According to HSE06 hybrid DFT, CuLaOTe (P4/nmm) has a calculated smallest direct gap of 2.29 eV, a ρ_calc of 6.98 g/cm^3 and a decomposition energy ΔEd (compound minus competing phases) of -35 meV per atom. Measurements on CuLaOTe (P4/nmm) find a band gap of 2.3 eV (ZrCuSiAs type, direct).
At the r2SCAN meta-GGA level, NbOs₂Sc(331) (Fm3̄m) shows an E_surf of 2.96 J m⁻².
At the r2SCAN meta-GGA level, CrH₄O₆Ta (P1) shows a ρ_calc of 5.10 g/cm^3, a decomposition energy ΔEd (compound minus competing phases) of 49 meV per atom and a crystal binding energy relative to isolated atoms of 5.04 eV atom⁻¹.
According to r2SCAN meta-GGA, HT-GePtTi (Pnma) has a volume of 15.6 A^3/atom.
At the r2SCAN meta-GGA level, NiFe2VO6 (Pc) shows a volume of 9.8 A^3/atom.
At the r2SCAN meta-GGA level, BrIn (Cmcm) shows a clamped-ion permittivity ε∞ computed with the r2SCAN functional of 7.46. When it is measured, the electronic permittivity is 6.5.
At the r2SCAN meta-GGA level, TlFe4S5 (C2/m) shows a calculated E_gap of 0.91 eV.
According to r2SCAN meta-GGA, MoO₁₁PU₂ (I4̄m2) has an E_f of -2.72 eV atom⁻¹.
According to r2SCAN meta-GGA, Co₃Re₂Si (P6₃/mmc) has a modulus of rigidity of 209 GPa and a Young's modulus of 521 GPa.
At the HSE06 hybrid DFT level, RbTaO3 (Pm-3m) shows a calculated smallest direct gap of 3.94 eV.
According to r2SCAN meta-GGA, Ba₃Fe₂IrO₉ (R3m) has a total magnetic moment per atom of 0.20 Bohr magnetons per atom.
According to constrained RPA (on r2SCAN's bands without spin), K2Cu3Cl2F6 (R-3m) (bands: r2scan) has a partially screened Coulomb interaction U of the frontier d bands (cRPA) of 4.3 eV, an intra-atomic exchange parameter J_cRPA for the frontier d states of 0.47 eV, a U/W (cRPA, frontier d bands) of 4.78 and an ion-to-ion electron-transfer cost over the orbitals' spread due to hopping of 3.72.
At the r2SCAN+rVV10 level, InKSc₂Se₄ (P2/m) shows an E_f of -1.63 eV atom⁻¹.
According to r2SCAN meta-GGA, GdMg₃ (Fm3̄m) has a compression modulus of 41 GPa.
According to HSE06 hybrid DFT, GeLi₂O₃ (Cmc2₁) has a volume of 10.6 A^3/atom. Measurements on it find a volume of 10.66 Å³/atom (diffraction).
According to r2SCAN meta-GGA, BaTh2FeAs6 (P21/m) has a total magnetic moment per atom of 0.00 Bohr magnetons per atom.
At the r2SCAN meta-GGA level, Co₃FeSc₂ (R3̄m) shows a volume of 13.9 A^3/atom.
According to r2SCAN meta-GGA, CCuNSe (P6₃mc) has a volume of 19.5 A^3/atom.
According to HSE06 hybrid DFT, N₂SrZn₂ (P3̄m1) has a calculated smallest direct gap of 1.66 eV. When it is measured, the band gap is 1.6 eV (powder).
According to r2SCAN meta-GGA, As₂MgMn₃ (P4/nmm) has a volume of 16.6 A^3/atom.
At the HSE06 hybrid DFT level, AlLi₄Mg₂Si (P4̄m2) shows a total magnetic moment per atom of 0.00 Bohr magnetons per atom.
At the r2SCAN meta-GGA level, BiCo₄Cu₃O₁₂ (Im3̄) shows an E_f of -1.06 eV atom⁻¹.
According to r2SCANh, AgClF (Cmmm) has a total magnetic moment per atom of 0.33 Bohr magnetons per atom.
According to r2SCAN meta-GGA, Ba2CaWH6 (Fm-3m) has a modulus of rigidity of 26.5 GPa and a Young's modulus of 68.9 GPa.
According to r2SCAN meta-GGA, MgS₂Sc (P3̄m1) has a ρ_calc of 3.10 g/cm^3, a decomposition energy ΔEd (compound minus competing phases) of 89 meV per atom, a crystal binding energy relative to isolated atoms of 4.72 eV atom⁻¹ and a Fermi-level density of states of 0.45 per eV per atom.
According to r2SCAN meta-GGA, OsSiZr (P6̄2m) (spin polarization neglected) has an E_f of -0.90 eV atom⁻¹.
According to r2SCAN meta-GGA, NaReGe4 (I4/mcm) has a volume of 20.7 A^3/atom.
At the r2SCAN+U level, Co₄Li₃MgO₈ (R3̄m) shows an E_f of -1.79 eV atom⁻¹.
According to r2SCAN meta-GGA, NaLiSnS3 (Cc) has a volume of 24.0 A^3/atom.
According to r2SCAN+U, NaPdTiCl7 (C2/m) has a ρ_calc of 2.37 g/cm^3 and a decomposition energy ΔEd (compound minus competing phases) of 48 meV per atom.
At the r2SCAN+rVV10 level, Zn2(Se2)2·11H2O (P21) shows an E_f of -0.95 eV atom⁻¹.
According to r2SCAN meta-GGA, Rb2Pt2Pb (Ibam) has a total magnetic moment per atom of 0.00 Bohr magnetons per atom.